DFT results

- GaInAs2 (P3m1), on the lattice of GaInP2: DFT (LDA) average nearest-neighbour interatomic distance 2.405 Å, average As-site bond length (4 nearest neighbors) 2.433 Å
- dicesium tin hexaiodide double perovskite: PET-OMAD-S (machine-learned potential) (remark: without LO-TO splitting) top zone-centre optical mode 160 cm^-1
- PbSnO3 (Amm2): GW (G₀W₀@PBE) calculated band gap 2.06 eV; vs experimental value: PbSnO3 (Fd-3m): band gap = 2.8 eV (powder, UV-vis diffuse reflectance)
- titanium tantalum niobium carbide TiTaNbC3 (P-3m1, no. 164), P-3m1 order with 0% unlike pairs: PET-OMat-S (machine-learned potential) cell volume per atom 11.0 Å3/atom
- cubic strontium hafnium oxide, +0.8% uniaxial strain along [110]: optB88-vdW E(ε) − E(0) 0.665 meV/atom, longitudinal stress in uniaxial tension (+) or compression (−) 1.918 GPa
- ordered Ge0.625Si0.375 (P3m1, no. 156), at 1 GPa: PBE0 calculated band gap 1.55 eV
- ThSbTe (P4/nmm): DFT-r2SCAN cell volume per atom 30.3 Å3/atom
- potassium chlorostannate (Fm-3m, no. 225): GW (G₀W₀@PBE) calculated Eg (direct) 4.679 eV
- CdZnSSe (Pmc2_1, no. 26), +1.2% uniaxial strain along [010]: DFT-PBEsol cell parameter a 3.974 Å, b-axis lattice constant 7.128 Å, unit-cell edge length c 6.647 Å, calculated density 5.095 g/cm3, average nearest-neighbour interatomic distance 2.422 Å, shortest Cd–X distance (X in the first shell) 2.530 Å
- Nb4VC5 (R-3m), at 6 GPa: DFT (LDA) calculated band gap 0.00 eV
- MnNiF4 (Cmmm): PBE0 calculated band gap 4.92 eV
- LiLaVO4 (P4/nmm), spins ferromagnetic: PBEsol+U (remark: doubtful: it relaxed to a cell whose proportions differ from the given one's by over 8%) net spin moment 0.14 μB/atom